First-principles data

Formula; Symmetry; System; Method; Result; expt.
NbAs; #109; -; PBEsol; "lattice constant a 3.438 Å; lattice constant c 11.59 Å; density 8.133 g/cm³; mean distance to the nearest neighbour 2.602 Å; shortest distance between two atoms 2.602 Å"; a = 3.452, c = 11.68 Å (NbAs type), density 7.93 g/cm³ (tetragonal)
BiSbSeTe2; #160; -; PBE+D3(BJ); "lattice constant a 4.244 Å; lattice constant c 29.53 Å"; -
NbMoS4; Cm; -; PBE+D3(BJ); "lattice constant a 11.82 Å; lattice constant b 3.231 Å; lattice constant c 5.606 Å; density 4.980 g/cm³; mean distance to the nearest neighbour 2.416 Å; β of the conventional cell 99.18 °"; -
NaLi2F3; #11; sodium-site magnesium, substitution level 1/4; PBEsol; "lattice constant a 5.227 Å; lattice constant b 3.082 Å; lattice constant c 7.814 Å; mean distance from the doped site to its 6 nearest neighbours 2.006 Å; change in volume per atom 8.666 %"; -
Au3CuSn4; #164; tin-site arsenic (next to 3 Au and 3 Cu), substitution level 1/16; PBE; "lattice constant a 4.352 Å; lattice constant c 10.99 Å; mean distance from the doped site to its 6 nearest neighbours 2.761 Å; change in volume per atom -0.645 %"; -
Si2CGe; #156; -; PBE; "lattice constant a 3.531 Å; lattice constant c 5.964 Å; density 3.631 g/cm³; mean distance to the nearest neighbour 2.059 Å; shortest distance between two atoms 1.919 Å"; -
Pt5InP; #123; -; PBE; "lattice constant a 3.995 Å; lattice constant c 7.075 Å"; a = 3.947, c = 6.974 Å (tetragonal 1-5-1 layered structure, 300 K, synchrotron powder XRD)
MoAl5; #182; -; PBEsol; "lattice constant a 4.879 Å; lattice constant c 8.827 Å; density 4.213 g/cm³; mean distance to the nearest neighbour 2.738 Å; shortest distance between two atoms 2.734 Å"; "a = 4.912, c = 8.86 Å (diffraction); MoAl5 (phase not stated): density 3.981 g/cm³ (X-ray)"
Bi3As5; #160; arsenic-site germanium (next to 3 Bi), 20% Ge doping; PBE; lattice constant a 8.175 Å; -
Hf2Zr2WC5; #166; carbon-site nitrogen (next to 6 Zr), 6.67% N doping; PBE; "lattice constant a 3.255 Å; lattice constant c 39.88 Å; mean distance from the doped site to its 6 nearest neighbours 2.325 Å; change in volume per atom -0.434 %"; -
TiCrN2; #123; chromium-site manganese, substitution level 1/8; r2SCAN; "lattice constant a 2.983 Å; lattice constant c 4.190 Å; mean distance from the doped site to its 6 nearest neighbours 2.147 Å; change in volume per atom 0.532 %"; -
TaNbSi2C4; #156; silicon-site bismuth (site 1 of 2), substitution level 1/8; PBEsol; "lattice constant a 3.221 Å; lattice constant c 11.24 Å; mean distance from the doped site to its 4 nearest neighbours 2.303 Å; change in volume per atom 3.924 %"; -